Computed values

| Crystal | Symmetry | System | Theory | Result | measured |
|---|---|---|---|---|---|
| Cu5Au3Sb8 | No. 164 | - | vdW-DF-cx | density of states within about 0.4 eV of the Fermi level 0.428 states/eV per atom | - |
| MoTiN2 | No. 187 | on the lattice of HfMoN2 | optB88-vdW | theoretical band gap 0.0 eV | - |
| NiPdCoFe3 | No. 99 | - | DFT-PBEsol | density of states within about 0.2 eV of the Fermi level 1.010 states/eV per atom; spin polarisation near the Fermi level -67.63 %; largest spin moment on one atom 2.787 μB | - |
| Sr2Cu2SiGe | Pmm2 | +1% biaxial strain in the (001) plane | DFT-PBEsol | theoretical band gap 0.0 eV | - |
| Ge11C | No. 156 | +1.6% biaxial strain in the (0001) plane | DFT-r2SCAN | strain normal to the (0001) plane -0.566 % | - |
| Zn3Au | No. 221 | - | DFT-PBEsol | density 11.19 g/cm³; mean distance to the nearest neighbour 2.742 Å; lattice constant a 3.878 Å; mean distance from the Zn site to its 12 nearest neighbours 2.742 Å | - |
| TiNbO4 | No. 14 | - | DFT-PBE | magnetic moment 0.1 μB/atom | - |
| PtNi3Ge2Si2 | Pm | - | PET-OMat-S (machine-learned potential) | lowest optical phonon at the zone centre (negative if imaginary) 88.62 cm⁻¹ | - |
| Sn2ZnCdO6 | No. 146 | - | MACE-MPA-0+D3(BJ) (machine-learned potential) | bulk modulus 143 GPa | - |
| stishovite (SiO2) | P42/mnm | - | PET-MAD-S 1.6 (machine-learned potential) | volume 8 Å³/atom | volume 7.75 Å³/atom (diffraction) |
| WCoP | No. 62 | - | AM05 | theoretical band gap 0.0 eV | - |
| AlInPSb | No. 115 | - | DFT-HSE06 | theoretical smallest direct gap 0.903 eV | - |